Computed values

r2SCAN+rVV10 run on stannite Cu2ZnGeTe4, (102) facet finished: surface energy = 0.5 J/m2
DFT-r2SCAN run on full-Heusler Co2MnSi finished: formation energy = -0.5 eV/atom [lab value: formation enthalpy = -169 kJ/mol (at 298 K, by direct synthesis calorimetry)]